MgMoO4 in I4132; r²SCAN+U; volume 14.2 Å³ per atom [experiment: MgMoO4 (C2/m): volume = 13.23 Å³/atom (293 K, diffraction)]
Y2O2Te in I4/mmm; r2SCAN meta-GGA; bulk modulus 86 GPa
Sc2TiB4N in R-3m; r2SCAN meta-GGA; energy of formation -1.26 eV per atom
WTe2 in R-3m; r²SCAN+rVV10; calculated band gap 1.06 eV [experiment: WTe2 (1T', 6-layer polytype): band gap = 0.06 eV (quantum spin Hall monolayer on bilayer graphene/6H-SiC, scanning tunneling spectroscopy)]
Mn15WO32 in Fmmm; r²SCAN+U; density 5.52 g/cm³; energy above competing phases 18 meV/atom; states at Fermi level 0.09 per eV per atom
RaSrCu4O8 in Cmmm, temperature: 300; r2SCAN meta-GGA; lattice thermal conductivity in its best direction at 300 K by the Boltzmann equation in r2SCAN 26.43 W/(m K); mean lattice thermal conductivity with one isotope of each element at 300 K by the Boltzmann equation in r2SCAN 10.93 W/(m K); share of the heat-carrying phonons' scattering that is by four-phonon collisions at 300 K by the Boltzmann equation in r2SCAN 10.7 %; free path beyond which half of the heat is carried at 300 K by the Boltzmann equation in r2SCAN 14.4 nm; lattice thermal conductivity along a at 300 K by the Boltzmann equation in r2SCAN 26.43 W/(m K); lattice thermal conductivity along b at 300 K by the Boltzmann equation in r2SCAN 3.35 W/(m K)
ordered Sr0.5Ca0.5In2As2 in P-3m1; r2SCAN meta-GGA; net moment 0.00 μB per atom
B21O24N5 in P312; r²SCAN, Reuss's bound at 300 K; Reuss bulk modulus at 300 K by r2SCAN 16.3 GPa
Nb8V2Tc4O7 in P4/mmm; r2SCAN meta-GGA; bulk modulus 236 GPa
Tm19S24 in C2/m; r2SCAN meta-GGA; energy of formation -2.34 eV per atom
MgCd in P4/mmm; DFT (PBEsol); energy of formation -0.11 eV per atom [experiment: MgCd (Pmma): formation enthalpy = -16.7 kJ/mol (298 K)]
CuBTe2 in I-42d; HSE06+D3, of the electrons alone, at long wavelengths; birefringence 0.012; refractive index 3.104
Sc3Se4 in Cmmm; r2SCAN meta-GGA; volume 22.8 Å³ per atom
HfTaHgC in R3m; DFT (PBEsol); bulk modulus 170 GPa
ordered TaW0.5Mo1.5N in P4mm; r2SCAN meta-GGA; energy of formation -0.65 eV per atom
PdPtBe2 in Fm-3m; r2SCAN meta-GGA; energy of formation -0.69 eV per atom